Calculations on a neutral missing chlorine atom (1-fold site) in TaCl₃Br [Immm, orthorhombic] (30-atom supercell) with PBE0 (remark: doubtful) yield a theoretical largest eigenvalue gap in the neighborhood of the Fermi level of 1.594 eV.

Calculations on La substituting for Ca in CaHgO2 [P63/mmc] (1 in 8) with HSE06 yield a theoretical largest eigenvalue gap in the neighborhood of the Fermi level of 3.633 eV and a theoretical E_LUMO − E_HOMO of 0.000 eV.

With HSE06, we obtain for zinc incorporated on the lithium sublattice in Li₃TaO₄ (lithium orthotantalate) [I4̄3m, cubic] (sublattice concentration 1/12) a theoretical largest eigenvalue gap in the neighborhood of the Fermi level of 3.561 eV, a theoretical E_LUMO − E_HOMO of 1.103 eV, a total spin magnetic moment of the cell of 1 μB and a highest spin moment of any atom of 0.198 μB. In experiments on undoped Li3TaO4 (alloy, Fm-3m), the band gap is 4.65 eV.

With HSE06, we obtain for a neutral missing fluorine atom in KTe₃O₆F [R3̄, rhombohedral] (44-atom supercell) a theoretical largest eigenvalue gap in the neighborhood of the Fermi level of 2.691 eV, a theoretical E_LUMO − E_HOMO of 0.558 eV, a total spin magnetic moment of the cell of 1 μB and a highest spin moment of any atom of 0.032 μB.

With HSE06, we obtain for a neutral missing nitrogen atom (next to 1 Al and 3 Ga) in AlGa₅N₆ [C222, orthorhombic] (24-atom supercell) a theoretical largest eigenvalue gap in the neighborhood of the Fermi level of 2.267 eV and a theoretical E_LUMO − E_HOMO of 0.000 eV.

Calculations on osmium incorporated on the rhenium sublattice (site 2 of 3) in Re₆Cs₄Se₁₃ [C2/c, monoclinic] (sublattice concentration 1/12) with r2SCAN yield a theoretical largest eigenvalue gap in the neighborhood of the Fermi level of 0.516 eV and a theoretical E_LUMO − E_HOMO of 0.516 eV.

Calculations on P substituting for Sn in Ca2SnO4 [Pbam] (1 in 4) with PBEsol yield a theoretical largest eigenvalue gap in the neighborhood of the Fermi level of 2.004 eV and a theoretical E_LUMO − E_HOMO of 0.000 eV. In the lab, undoped Ca2SnO4 (Pbam) shows a band gap of 5.05 eV.

Calculations on palladium incorporated on the magnesium sublattice in MgB₄ (magnesium tetraboride) [Pnma, orthorhombic] (sublattice concentration 1/8) with r2SCAN yield a theoretical largest eigenvalue gap in the neighborhood of the Fermi level of 0.437 eV and a theoretical E_LUMO − E_HOMO of 0.000 eV.

With optB88-vdW, we obtain for a neutral hydrogen interstitial defect in Zn₂MgO₃ [I4̄m2, tetragonal] (30-atom supercell) a theoretical largest eigenvalue gap in the neighborhood of the Fermi level of 1.583 eV and a theoretical E_LUMO − E_HOMO of 0.000 eV. In experiments on Zn2MgO3 (alloy, P63mc), the band gap is 3.99 eV (film, optical transmission).

Calculations on cadmium incorporated on the silicon sublattice in SiS₂ (silicon disulfide) [P2₁/c, monoclinic] (sublattice concentration 1/12) with DD-r2SCANH yield a theoretical largest eigenvalue gap in the neighborhood of the Fermi level of 3.705 eV and a theoretical E_LUMO − E_HOMO of 3.705 eV.

Calculations on a neutral missing thallium atom in TlLiNa₂Cl₆ [R3, rhombohedral] (40-atom supercell) with r2SCAN+D3(BJ)-ATM yield a theoretical largest eigenvalue gap in the neighborhood of the Fermi level of 1.539 eV and a theoretical E_LUMO − E_HOMO of 1.539 eV.

With HSE06, we obtain for a neutral Ga vacancy (site 6 of 7) in Ga7PSb6 [P1] (28-atom cell) a theoretical largest eigenvalue gap in the neighborhood of the Fermi level of 0.290 eV and a theoretical E_LUMO − E_HOMO of 0.000 eV.

Calculations on a neutral missing lead atom (site 3 of 4) in Pb₈S₄Se₃Te [P1̄, triclinic] (32-atom supercell) with HSE06 yield a theoretical largest eigenvalue gap in the neighborhood of the Fermi level of 1.098 eV and a theoretical E_LUMO − E_HOMO of 0.000 eV.

With r2SCAN+D3(BJ), we obtain for a neutral rubidium self-interstitial in TaRbSBr₄ [C2, monoclinic] (28-atom supercell) a theoretical largest eigenvalue gap in the neighborhood of the Fermi level of 2.107 eV and a theoretical E_LUMO − E_HOMO of 0.000 eV.

With PBE0-1/3, we obtain for CuLuSrSe₃ [Cmcm, orthorhombic] a theoretical largest eigenvalue gap in the neighborhood of the Fermi level of 3.198 eV and a theoretical E_LUMO − E_HOMO of 3.198 eV.

Calculations on MgO₂ (magnesium peroxide) [Pa3̄, cubic] with r2SCAN+D4 yield a theoretical largest eigenvalue gap in the neighborhood of the Fermi level of 4.679 eV and a theoretical E_LUMO − E_HOMO of 4.679 eV. As measured, MgO2 (Pa-3) has an optical gap of 4.41 eV (nanostructure, UV-Vis absorption).